{"compound": "AuCuSc2Te4", "space_group": "I-42m", "method": "PET-OMAD-S+D3(BJ) (machine-learned potential)", "volume per atom [Å^3/atom]": 29.7}
{"compound": "LaAlO3", "space_group": "Imma", "method": "SevenNet-0 (machine-learned potential)", "volume per atom [Å^3/atom]": 11.1, "measured": "LaAlO3 (Pm-3m): volume = 11.11 Å³/atom (diffraction)"}
{"compound": "ordered Ag2CdSiSe0.5S3.5", "space_group": "Pm", "method": "PBEsol", "volume per atom [Å^3/atom]": 21.9}
{"compound": "YCdGa", "space_group": "P63mc", "system": "pressure: 4 GPa", "method": "r2SCAN+SOC", "volume per atom [Å^3/atom]": 21.3}
{"compound": "SrIr2Zn", "space_group": "R-3m", "method": "r2SCAN+D3(BJ)-ATM", "volume per atom [Å^3/atom]": 22.5}
{"compound": "AlSnSeS", "space_group": "Ima2", "method": "TM", "volume per atom [Å^3/atom]": 24.1}
{"compound": "Ag3Te2", "space_group": "P-3m1", "method": "rMS-RPBEl", "volume per atom [Å^3/atom]": 24.2}
{"compound": "NbRh", "space_group": "P2/m", "system": "pressure: 3 GPa", "method": "PBEsol", "volume per atom [Å^3/atom]": 15.2, "measured": "NbRh (P4/mmm) at ambient pressure: volume = 15.38 Å³/atom (diffraction)"}
{"compound": "B1 AlN", "system": "biaxially strained by -2.4% in the (001) plane", "method": "r2SCAN", "volume per atom [Å^3/atom]": 8.0, "measured": "unstrained AlN (P63mc): volume = 10.43 Å³/atom (diffraction)"}
{"compound": "Ta2ZrMoC4", "space_group": "Pmmm", "method": "BEEF-vdW", "volume per atom [Å^3/atom]": 11.4}
{"compound": "ScAlN2", "space_group": "P4/nmm", "system": "at 1.5 GPa", "method": "SOGGA", "volume per atom [Å^3/atom]": 9.8}
{"compound": "BaZrSe3", "space_group": "Cmmm", "method": "r2SCAN", "volume per atom [Å^3/atom]": 29.1}
{"compound": "BI3", "space_group": "P63/m", "method": "r2SCAN+D3(BJ)", "volume per atom [Å^3/atom]": 39.1, "measured": "volume = 38.48 Å³/atom (diffraction)"}
{"compound": "Mg2BiS", "space_group": "R-3m", "method": "LDA", "volume per atom [Å^3/atom]": 21.2}
{"compound": "In3N2P", "space_group": "P3m1", "system": "+1% uniaxial strain along [11-20]", "method": "SevenNet-0 (machine-learned potential)", "volume per atom [Å^3/atom]": 19.2}
{"compound": "CdIr2Sn2", "space_group": "P-3m1", "system": "biaxially strained by +2% in the (0001) plane", "method": "SCAN", "volume per atom [Å^3/atom]": 19.4}